Simulation summary

## BaVF6 in R-3
PBEsol results
atomic volume: 13.9 Å^3/atom

## Sr₂Ca₂SiGe₃N₄ in Pm
r2SCAN results
atomic volume: 17.0 Å^3/atom

## BaSr₃Au₈Al₄Sn₄ in I4mm
SOGGA11 results
atomic volume: 24.1 Å^3/atom

## Rb₄Hg₂O in C2/m
r2SCAN+D3(BJ)-ATM results
atomic volume: 37.5 Å^3/atom

## GaAl₃As₂PBi in Cm
PBEsol results
atomic volume: 24.1 Å^3/atom

## NaSO₄ in P-1
r2SCAN+D3(BJ) results
atomic volume: 12.5 Å^3/atom
expt.: volume 12.66 Å³/atom (150 K, diffraction)

## Si₂Ge in P4₃2₁2
PET-OMAD-S (machine-learned potential) results
atomic volume: 18.3 Å^3/atom

## cubic K₂SiF₆
LDA results
atomic volume: 13.2 Å^3/atom
expt.: volume 14.99 Å³/atom (diffraction)

## Ta4Rh in I4/m
PBEsol results
atomic volume: 16.8 Å^3/atom

## Zr₃Co₃ZnHg₂ in Amm2
MACE-MPA-0 (machine-learned potential) results
atomic volume: 17.0 Å^3/atom

## Sc3AgZn8 in P3m1
r2SCAN results
atomic volume: 16.1 Å^3/atom

## Pt₄Zn₃Au in Fmm2
r2SCAN results
atomic volume: 15.0 Å^3/atom

## Ni₇PtAl₄ in Pm
PET-OMat-S (machine-learned potential) results
atomic volume: 12.0 Å^3/atom

## ScAl₂GaO₆ in R3
SevenNet-0 (machine-learned potential) results
atomic volume: 9.8 Å^3/atom

## Sc₆GeS₅ in C2/m
HSE06 results
atomic volume: 18.1 Å^3/atom

## Ca₂MgCoRh in C2/c
r2SCAN results
remark: doubtful
atomic volume: 21.6 Å^3/atom

## Nb4W2SiGe3 in Amm2
HSE06 results
atomic volume: 15.8 Å^3/atom

## Ca2Mg10Al3Ga in C2
HSE03 results
atomic volume: 23.9 Å^3/atom

## Y₂CS in P6₃/mmc
SevenNet-0 (machine-learned potential) results
atomic volume: 19.2 Å^3/atom

## CaP₃ in C2/m
PBEsol results
atomic volume: 19.2 Å^3/atom

## NaAg2TlSe2 in P-3m1
HSE06 results
atomic volume: 24.9 Å^3/atom

## Sc2Rh4ZnSn in R-3m
r2SCAN+rVV10 results
atomic volume: 15.4 Å^3/atom

## Pd₇Au₂ in C2/m
PET-OMAD-S (machine-learned potential) results
atomic volume: 15.1 Å^3/atom

## Mg₃Pd₄Al₂ in P-3m1
PBEsol results
atomic volume: 15.2 Å^3/atom

## HgIn₂PbICl₃ in Cm
PET-OMat-S+D3(BJ) (machine-learned potential) results
atomic volume: 31.1 Å^3/atom

## Pt₅PdCo₅Ni in Cm
PET-OMat-S (machine-learned potential) results
atomic volume: 13.4 Å^3/atom

## AlB₂P₂Sb in P3m1
r2SCANh results
atomic volume: 16.7 Å^3/atom

## ordered Sn₀.₂Ge₀.₄Si₀.₄ in P1
r2SCAN results
atomic volume: 23.8 Å^3/atom

## Mg₈Ga in I4/mmm
r2SCAN results
atomic volume: 21.4 Å^3/atom

## Ba₈Zn₃HgAs₂P₆ in P1
PBEsol results
atomic volume: 29.6 Å^3/atom

## BaMgIn₃ in I-4m2
MS0 results
atomic volume: 29.2 Å^3/atom

## alpha-Rb₂Te in Pnma
PBEsol results
atomic volume: 44.7 Å^3/atom